Computed values

formula	space group	system	theory	calculated band-gap energy [eV]	experimental value
tetragonal YBiO4	#141	-	DFT-HSE06	2.7	-
TiMo11	Cmmm	(010) surface, 6.6 Å film	DFT-HSE06	0.0	-
hexagonal NbTe2	#187	-	DFT-r2SCAN	0.0	NbTe2 (C2/m): band gap 0 eV (a metal, no gap)
orthorhombic SnGe2Se2Te	#36	(1 1 0) surface plane, 17.1 Å thick	HSEsol	1.1	-
orthorhombic Cd2SeTe	#31	(0 1 0) surface plane, 8.9 Å thick	HSE06@PBE	2.0	-
orthorhombic Ag2HgSnTe4	#42	-	DFT-HSE06	0.3	-
RhCoZnSn	F-43m	(110) surface, 8.6 Å film	DFT-HSE06	0.0	-
trigonal Ag2Al7	#162	-	MGGAC	0.0	-
tetragonal Ca2Mg3La	#123	-	DFT (LDA)	0.0	-
ScSbS3	C2/m	-	GW (G₀W₀@HSE06)	1.3	-
full-Heusler Sr2AuBi	-	-	DFT-HSE06	0.6	-
tetragonal Pd5Cu2Sb	#139	(1 0 0) surface plane, 8.1 Å thick	DFT-HSE06	0.0	-
monoclinic SnPtS2Se2	#8	sheet, layer count 2	HSE06+D3	1.3	-
trigonal SrYZn2Ga2	#164	(11-20) surface plane, 4.4 Å thick	DFT-HSE06	0.0	-
tetragonal MgPbP2	#122	-	evGW0@r2SCAN	1.2	-
orthorhombic TaCoTe5	#63	-	PBEsol+DMFT	0.0	-